At the DFT (PBEsol) level, Ga4PAs2Sb [Cm] shows an atomic volume of 23 A^3/atom.

According to DFT (PBEsol), ordered ZnSnP₁.₅As₀.₅ [C2] (ε_biax = -1% in the (010) plane) has an atomic volume of 23 A^3/atom.

According to DFT (LDA), AsGa₂AlN₄ [P4̄m2] (under 6 GPa pressure) has an atomic volume of 11 A^3/atom.

At the PBE+D3(BJ) level, VPtS₂Se₂ [P3̄m1] (ε_biax = +0.8% in the (0001) plane) shows an atomic volume of 19 A^3/atom.

According to GFN1-xTB (tight binding), SnPb₃Te₄ (tin lead telluride) [Pm3̄m] has an atomic volume of 29 A^3/atom.

As measured, K (Im-3m) has a volume of 75.62 Å³/atom (diffraction). At the PET-OMat-S (machine-learned potential) level, hcp K [P63/mmc] shows an atomic volume of 73 A^3/atom.

At the DFT (r2SCAN) level, Mg3Zn5S8 [Pm] shows an atomic volume of 21 A^3/atom.

Experiment gives unstrained AuIn2 (Fm-3m) a volume of 22.91 Å³/atom (diffraction). At the MACE-MPA-0 (machine-learned potential) level, AuIn2 [Fm-3m] (+0.5% biaxial strain in the (001) plane) shows an atomic volume of 25 A^3/atom.

When unstrained CdS (P63mc) is measured, the volume is 25.12 Å³/atom (diffraction). At the SevenNet-l3i5+D3(BJ) (machine-learned potential) level, wurtzite CdS [P63mc] (+1% biaxial strain in the (10-10) plane) shows an atomic volume of 25 A^3/atom.

At the GFN1-xTB (tight binding) level, Ge4Si [Imma] (+3% biaxial strain in the (001) plane) shows an atomic volume of 25 A^3/atom.

Experiment gives WO3 (P4/ncc) a volume of 13.74 Å³/atom (diffraction). According to DFT (PBE), tetragonal WO₃ [P4/ncc] has an atomic volume of 14 A^3/atom.

At the DFT (PBEsol) level, W₄MoCAs₄ [P3m1] (ε_biax = -2.25% in the (112̄0) plane) shows an atomic volume of 14 A^3/atom.

In experiments on Ag (Fm-3m), the volume is 17.06 Å³/atom (diffraction). At the GFN1-xTB (tight binding) level, Ag [Fm-3m] shows an atomic volume of 19 A^3/atom.

According to PET-OMAD-S (machine-learned potential), ZrAl₂ intermetallic [Fddd] has an atomic volume of 18 A^3/atom.

According to PET-OMAD-S (machine-learned potential), ordered AlP₀.₈₇₅As₀.₁₂₅ [Cm] (ε_biax = -1% in the (010) plane) has an atomic volume of 21 A^3/atom.

At the PET-MAD-S 1.6 (machine-learned potential) level, ordered In₀.₂₅Ga₀.₂₅Al₀.₅As₀.₇₅Sb₀.₂₅ [P2₁] shows an atomic volume of 26 A^3/atom.

When MnTe (P63/mmc) is measured, the volume is 25.70 Å³/atom (300 K, diffraction). At the PET-OMat-S (machine-learned potential) level, MnTe (manganese telluride) [R3̄m] shows an atomic volume of 24 A^3/atom.

According to GFN1-xTB (tight binding), Ga₄As₃Bi [Pmm2] (under 6 GPa pressure) has an atomic volume of 25 A^3/atom.

According to PBE+D3, ordered In₀.₅Al₀.₅N [P3m1] (ε_biax = -0.5% in the (0001) plane) has an atomic volume of 13 A^3/atom.

According to DFT (r2SCAN), CeZr3 [Pm-3m] has an atomic volume of 24 A^3/atom.

At the DFT (r2SCAN) level, Nb3VN4 [Pm-3m] (remark: doubtful: the run may have ended in a false, metastable or unconverged electronic or spin state) shows an atomic volume of 11 A^3/atom.

According to DFT (PBEsol), TaSbV2O10 [P4] (+1.6% biaxial strain in the (001) plane) has an atomic volume of 13 A^3/atom.

According to PET-OMat-S (machine-learned potential), ordered Sn₀.₅Ge₀.₅N [I4̄2d] (under 9 GPa pressure) has an atomic volume of 14 A^3/atom.

At the PET-MAD-S 1.6 (machine-learned potential) level, PdAuSn₆Bi₂ intermetallic [P2] shows an atomic volume of 26 A^3/atom.